{"compound": "Sm3Co2Ge4", "space_group": "C2/m", "method": "r2SCAN meta-GGA", "volume [Å^3/atom]": 19.7}
{"compound": "SrAuO2", "space_group": "C2/m", "method": "r2SCAN meta-GGA", "volume [Å^3/atom]": 15.8}
{"compound": "Ti2MoAu", "space_group": "Fm-3m", "method": "r2SCAN meta-GGA", "volume [Å^3/atom]": 16.0}
{"compound": "half-Heusler LiMgP", "space_group": "F-43m", "method": "r2SCAN meta-GGA", "volume [Å^3/atom]": 17.9}
{"compound": "hexagonal Mn3Ga", "method": "r2SCAN meta-GGA", "volume [Å^3/atom]": 14.5}
{"compound": "L10 CoPd", "method": "r2SCAN meta-GGA", "volume [Å^3/atom]": 13.1}
{"compound": "β-MnS", "space_group": "F-43m", "measured": "volume 21.95 Å³/atom (diffraction)", "method": "r2SCAN meta-GGA", "volume [Å^3/atom]": 21.3}
{"compound": "defect chalcopyrite CdGa2Te4", "measured": "volume 31.32 Å³/atom (diffraction)", "method": "r²SCAN+rVV10", "volume [Å^3/atom]": 32.0}
{"compound": "La2Co2O3Se2", "space_group": "I4/mmm", "measured": "volume 16.73 Å³/atom (10 K, diffraction)", "method": "r2SCAN meta-GGA", "volume [Å^3/atom]": 17.0}
{"compound": "Y5Sn2Bi2", "space_group": "Cmce", "method": "r²SCAN+rVV10", "volume [Å^3/atom]": 29.0}
{"compound": "ScInS3", "space_group": "Fddd", "method": "r²SCANh", "volume [Å^3/atom]": 22.3}
{"compound": "ordered Mg0.5Cd0.5SiP2", "space_group": "I-4", "method": "r2SCAN meta-GGA", "volume [Å^3/atom]": 21.0}